DFT results

With MACE-MPA-0 (machine-learned potential), we obtain for Mg2Cd3O5 (Cm) a volume of 14.9 Å³/atom. With SevenNet-0 (machine-learned potential), we obtain for ScAlGa6O12 (#1) a volume of 11.1 Å³/atom. With r2SCAN, we obtain for BaSrHf2O6 (P4/mmm) a volume of 14.3 Å³/atom. With PET-OMat-S+D3(BJ) (machine-learned potential), we obtain for NaSi2 (#213) (remark: doubtful: the cell isn't fully relaxed) a volume of 20.9 Å³/atom. Calculations on Al6In2Te2Se3S3 (P3m1) with PBE+D3(BJ) yield a volume of 25.9 Å³/atom. Calculations on Ta2NbC3 (#139) with PBE yield a volume of 11.2 Å³/atom. Calculations on TiCu6Al (#25) with MACE-MPA-0 (machine-learned potential) yield a volume of 12.7 Å³/atom. Calculations on ScAlN2 (P4/mmm) with PBEsol yield a volume of 9.9 Å³/atom. With r2SCAN, we obtain for In2AlN2As (#8) a volume of 17.5 Å³/atom. With PET-OMat-S+D3(BJ) (machine-learned potential), we obtain for SO6I2 (#15) a volume of 16.6 Å³/atom. With SevenNet-0+D3(BJ) (machine-learned potential), we obtain for ordered ZnSn0.5Ge0.5O3 (#12) a volume of 11.6 Å³/atom. With PET-MAD-S 1.6 (machine-learned potential), we obtain for GaAlSbAs (Pm) a volume of 25.9 Å³/atom. With r2SCAN, we obtain for YAl5N6 (#12) a volume of 9.4 Å³/atom. Calculations on ordered K5AuAs0.5P1.5 (#156) with PBEsol yield a volume of 32.0 Å³/atom. With PBE, we obtain for MoW2Al (#44) a volume of 15.7 Å³/atom. Calculations on Cd8Zn3HgS2Se10 (#1) with r2SCAN yield a volume of 26.7 Å³/atom. Calculations on L12 Ni3Pt (Pm-3m) with PBE yield a volume of 12.2 Å³/atom. Calculations on Sr2TiRuO6 (#123) with MACE-MPA-0 (machine-learned potential) yield a volume of 12.4 Å³/atom. With SevenNet-l3i5 (machine-learned potential), we obtain for Sc2InGaO6 (R3) a volume of 11.8 Å³/atom. With PET-MAD-S 1.6 (machine-learned potential), we obtain for ordered Sn0.125Si0.875 (#25) a volume of 21.7 Å³/atom. Calculations on VW2Ta3C6 (#174) with PET-OMAD-S (machine-learned potential) yield a volume of 11.2 Å³/atom. Calculations on TiVO4 (#113) with SevenNet-0 (machine-learned potential) yield a volume of 10.6 Å³/atom. Calculations on cubic BaSnO3 with r2SCAN+D3(BJ) yield a volume of 14.1 Å³/atom. Experimentally, it has a volume of 13.87 Å³/atom (diffraction). With SevenNet-0 (machine-learned potential), we obtain for Na4PtO4 (I4/m) a volume of 14.4 Å³/atom. Calculations on MgScGaO4 (#160) with PBEsol yield a volume of 11.2 Å³/atom. Calculations on ordered Hf0.2Ti0.8N (#87) with PET-OMat-S (machine-learned potential) yield a volume of 10.1 Å³/atom. Calculations on ordered PbMo0.5W0.5O4 (#82) with PBE yield a volume of 15.7 Å³/atom. Calculations on Li6ZnGa2 (#12) with PET-OMat-S (machine-learned potential) yield a volume of 17.7 Å³/atom. Calculations on LiCoAs (#129) with PBEsol yield a volume of 13.8 Å³/atom. With GFN1-xTB (tight binding), we obtain for Si3C (#115) a volume of 16.0 Å³/atom. With rigid-ion Morse (force field), we obtain for Sc4Ti3O12 (#148) a volume of 11.0 Å³/atom. Calculations on GeBi2Se2Te2 (#25) with PBE yield a volume of 32.7 Å³/atom.